Computed values

TiSiN₂O in Cc, No. 9; GGA-PBEsol; volume per atom 14 Å3/atom
ScZrPt4 in F-43m; GGA-PBEsol; volume per atom 17 Å3/atom
orthorhombic LaTiO3 in Pnma; GGA-PBE; volume per atom 13 Å3/atom [experiment: volume = 12.52 Å³/atom (diffraction)]
SnWS₄ in P6̄m2, No. 187; rev-vdW-DF2; volume per atom 20 Å3/atom
rutile stannic oxide, ε_[001] = +2%, uniaxial; GGA-PBEsol; volume per atom 12 Å3/atom [experiment: unstrained SnO2 (P42/mnm): volume = 11.92 Å³/atom (diffraction)]
SrPd in Cmcm, No. 63; GGA-PBE; volume per atom 28 Å3/atom
MgZn₂O₃ in Cmc2₁, No. 36, Cmc21 chemical order, 33% hetero-pairs; SevenNet-l3i5+D3(BJ) (machine-learned potential); volume per atom 12 Å3/atom
PtP₂ (platinum diphosphide) in C2/c, No. 15; r²SCAN; volume per atom 17 Å3/atom [experiment: PtP2 (Pa-3): volume = 15.40 Å³/atom (diffraction)]